{"formula": "(100)-oriented Ti2HfO surface", "sg": "Cmmm, #65", "case": "11.4 Å slab", "xc": "HSE06", "N(E) within ~0.2 eV of EF [states/eV per atom]": 0.480}
{"formula": "(110)-oriented beryllia surface", "sg": "F-43m, #216", "case": "10.8 Å slab", "xc": "LAK", "remark": "doubtful: it includes the strain energy of another functional's geometry", "surface energy γ [J/m^2]": 1.60}
{"formula": "SnZnCdSe4", "sg": "I-4, #82", "xc": "HSE06", "a [Å]": 5.856, "unit-cell parameter c [Å]": 11.34}
{"formula": "TiAl3", "case": "(111) film, about 9 Å thick", "xc": "r2SCAN-L", "N(E) within ~0.2 eV of EF [states/eV per atom]": 0.389}
{"formula": "orthorhombic copper metagermanate", "xc": "r2SCANh", "remark": "not the ground state", "computed largest spacing between adjacent energy levels near the Fermi level [eV]": 2.474, "computed E_LUMO − E_HOMO [eV]": 2.474, "maximum atom-resolved spin moment [Bohr magnetons]": 0.727, "experiment": "band gap 3.5 eV (orthorhombic chain germanate, optical absorption)"}
{"formula": "(001)-oriented Fe2Ge surface", "sg": "I4/mmm, #139", "case": "11.6 Å slab", "xc": "HSE06", "N(E) within ~0.2 eV of EF [states/eV per atom]": 0.342, "spin polarization around the Fermi energy [%]": -43.34, "maximum atom-resolved spin moment [Bohr magnetons]": 3.021}
{"formula": "HfSc3C2Sb2", "sg": "P3m1, #156", "case": "Ti atom occupying a Sc lattice site (TiSc) (site 2 of 3), 1 of 12 replaced", "xc": "LDA", "N(E) within ~0.4 eV of EF [states/eV per atom]": 0.464}
{"formula": "magnesium fluorotitanate", "sg": "Fm-3m, #225", "case": "In atom occupying a Mg lattice site (InMg), 1 of 4 replaced", "xc": "r2SCAN+D3(BJ)", "total spin moment ms of the cell [Bohr magnetons]": 1, "maximum atom-resolved spin moment [Bohr magnetons]": 0.264}
{"formula": "(100)-oriented ZnSr2Sb2 surface", "sg": "Cmc21, #36", "case": "9.2 Å slab", "xc": "HSE06", "computed minimum direct band gap [eV]": 1.097}
{"formula": "barium monoaluminate", "sg": "P21/m, #11", "xc": "mBJ", "50th-percentile optical transition energy [eV]": 13.19}
{"formula": "(100)-oriented Sn2BaRb2Se4 surface", "sg": "C2/m, #12", "case": "8.1 Å slab", "xc": "MS2", "IP [eV]": 4.92}
{"formula": "FeN2", "sg": "Pnnm", "case": "Ni substituting for Fe, 1 in 8", "xc": "r2SCAN", "N(E) within ~0.4 eV of EF [states/eV per atom]": 0.499}
{"formula": "HgGeS", "case": "(11-20) film, thickness ≈ 9 Å", "xc": "SOGGA", "conduction band minimum below the vacuum level [eV]": 4.30}
{"formula": "GaSc2YN", "sg": "P4/mmm, #123", "case": "neutral O interstitial (O_i), cell size N_atoms = 30", "xc": "r2SCAN", "max. displacement of host atoms [Å]": 0.389}
{"formula": "Ca4TeSF4", "sg": "Cmmm, #65", "xc": "rSCAN", "remark": "doubtful: it includes the strain energy of another functional's geometry", "mixing energy relative to Ca2TeF2 and Ca2SF2 in the I4/mmm structure [meV per atom]": 23.70}
{"formula": "BaSrPt", "sg": "P3m1", "xc": "r2SCAN", "formation energy per atom [eV atom⁻¹]": -0.70}
{"formula": "Cs4IrS4", "sg": "C2/m", "xc": "HSE06", "remark": "not the ground state", "me* [m₀]": 1.51}
{"formula": "ordered BaSe0.5Te0.5", "sg": "R-3m, #166", "case": "Bi atom occupying a Te lattice site (BiTe), 1 of 7 replaced", "xc": "PBEsol+D3", "total spin moment ms of the cell [Bohr magnetons]": 1, "maximum atom-resolved spin moment [Bohr magnetons]": 0.553}
{"formula": "TaTi3N", "sg": "Pm-3m, #221", "case": "neutral missing Ti atom (VTi), 40-atom cell, μi = μi(pure element)", "xc": "WC", "remark": "doubtful: it includes the strain energy of another functional's geometry", "formation energy E_f [eV]": 4.48}
{"formula": "ordered InP0.5Sb0.5", "sg": "Pm, #6", "case": "Pb atom occupying an In lattice site (PbIn) (site 4 of 6), 1 of 12 replaced", "xc": "r2SCAN", "a [Å]": 6.249, "lattice parameter b [Å]": 4.408, "unit-cell parameter c [Å]": 13.38, "average distance from the impurity site to the 4 nearest atoms [Å]": 2.857, "ΔV_atom/V_atom [%]": 1.849}
{"formula": "Sr2LuNbO6", "sg": "P21/c", "case": "(010) surface, 11.6 Å film", "xc": "HSE06", "computed electronic band gap [eV]": 4.54}
{"formula": "ScAuGa", "sg": "P63/mmc", "xc": "PBEsol", "B0 [GPa]": 110}
{"formula": "chalcopyrite CuInSe2", "sg": "I-42d", "case": "Co substituting for In, 1 in 10", "xc": "HSE06", "remark": "doubtful: it includes the strain energy of another functional's geometry", "substitutional energy [eV]": 0.69}
{"formula": "Zn3STe2", "sg": "Imm2, #44", "xc": "r2SCAN", "me* [m₀]": 0.14}